{"formula": "BaInAlO4", "sg": "I4mm", "xc": "SevenNet-l3i5 (machine-learned potential)", "remark": "without LO-TO splitting", "highest optical phonon frequency at Γ [cm^-1]": 761}
{"formula": "rhombohedral Zn2CdBa", "sg": "R3m, No. 160", "xc": "GGA-PBEsol", "C13 [GPa]": 20.93, "C33 [GPa]": 59.74, "C44 [GPa]": 9.68, "Poisson's ratio from the Hill-averaged bulk and shear moduli": 0.311, "isotropic aggregate VP [km s⁻¹]": 3.183, "aggregate shear-wave velocity VS [km s⁻¹]": 1.668}
{"formula": "tetragonal IrBa2O4", "sg": "I4/mmm, No. 139", "case": "+1% (001) biaxial strain", "xc": "r2SCAN+SOC", "density of states N(E) averaged over approximately EF ± 0.2 eV [states/eV per atom]": 0.460, "E_strained − E_unstrained [meV atom⁻¹]": 2.704, "mean in-plane stress (negative in compression) [GPa]": 2.688}
{"formula": "YTi2BiO6", "sg": "I4mm", "xc": "r²SCAN", "net magnetic moment μ [μ_B/atom]": 0.2}
{"formula": "Hf2Ag2ZnF14", "sg": "C2/m", "case": "at 5 GPa", "xc": "GGA-PBEsol", "V/N [Å³ per atom]": 13}
{"formula": "rhombohedral PdSrF6", "sg": "R-3m, No. 166", "xc": "N12", "remark": "doubtful", "average electron effective mass [m₀]": 1.62}
{"formula": "monoclinic V3Ca2O8", "sg": "C2/m, No. 12", "case": "+0.75% (001) biaxial strain", "xc": "GGA-PBEsol", "computed energy band gap [eV]": 0.0}
{"formula": "Ca2WInO6", "sg": "Fm-3m", "case": "on the lattice of Ba2WInO6", "xc": "r²SCAN", "average nearest-neighbor distance [Å]": 2.187, "average Ca-site bond length (12 nearest neighbors) [Å]": 2.927}
{"formula": "tetragonal NbHfPb2O6", "sg": "P4/mmm, No. 123", "xc": "SevenNet-0 (machine-learned potential)", "remark": "without LO-TO splitting", "highest optical phonon frequency at Γ [cm^-1]": 606}
{"formula": "beta-MnB", "xc": "PBEsol+SOC", "net magnetic moment μ [μ_B/atom]": 0.9, "experiment": "saturation moment per atom = 0.915 μB (orthorhombic FeB-type, ceramic, 5 K, SQUID magnetic hysteresis)"}
{"formula": "rhombohedral Sr2N", "sg": "R-3m, No. 166", "case": "lattice parameters set to Ca2N values", "xc": "LDA", "density of states N(E) averaged over approximately EF ± 0.2 eV [states/eV per atom]": 0.366, "mean magnitude of the group velocity on the Fermi surface [10⁵ m/s]": 4.084}
{"formula": "tetragonal TiPb4Ba2O8", "sg": "I4/mmm, No. 139", "xc": "LAK", "mh* (harmonic average over directions) [m₀]": 0.401, "median of the optical transition energies [eV]": 4.593}